Computed values

With DFT (PBEsol), we obtain for the Si3GeSn2 (100) surface (space group I-4m2) (4.1 Å film, hydrogen-capped) an electron affinity of 3.50 eV. Calculations on AlGaO3 (space group R32) with MACE-MPA-0+D3(BJ) (machine-learned potential) yield a mean atomic volume of 9.2 Å3/atom. Calculations on B27 FeB with r2SCAN meta-GGA yield a DOS within ~0.2 eV of E_F of 0.591 states/eV per atom, an electron spin polarization in an energy window around E_F of -36.30 % and a largest single-site spin moment (m_max) of 1.959 μB. Experimentally, FeB (Pnma) has an ordered moment of 1.1 μB (for Fe, 4 K, magnetisation). Calculations on As substituting for Ge (next to 1 C) in Ge3Si2C (space group Cm) (1 in 18) with PET-MAD-S 1.6 (machine-learned potential) yield a substitution energy of 0.42 eV.